AgRb$_{2}$As (space group Cmcm) was studied in HSE06 with spin-orbit coupling, where its calculated bandgap energy equals 1.70 eV.
Ni$_{3}$Ba$_{2}$N$_{2}$ (space group Aea2) was studied in r2SCAN, where its calculated bandgap energy equals 0.00 eV.
Within HSE06, molybdenite (MoS$_{2}$) (space group P6$_{3}$/mmc) is found to have a calculated bandgap energy of 1.44 eV.
Sm4InSe2 (space group Cmcm) was studied in r²SCAN+rVV10 (remark: 4f levels left out), where its calculated bandgap energy equals 0.00 eV.
Li$_{9}$NS$_{3}$ (space group Pm$\bar{3}$m) was studied in HSE06, where its calculated bandgap energy equals 3.49 eV.
When BiS2 (C2/m) is measured, the optical gap is 1.1 eV (at an unstated temperature, by UV-Vis-NIR spectroscopy). Within HSE06, BiS$_{2}$ (space group C2/m) is found to have a calculated bandgap energy of 1.65 eV.
In experiments on Y2MgS4 (monoclinic), the band gap is 2.38 eV. Within HSE06, spinel Y2MgS4 (space group Fd-3m) is found to have a calculated bandgap energy of 2.78 eV.
BeHgSe$_{2}$ (space group I$\bar{4}$2d) was studied in HSE06, where its calculated bandgap energy equals 1.90 eV.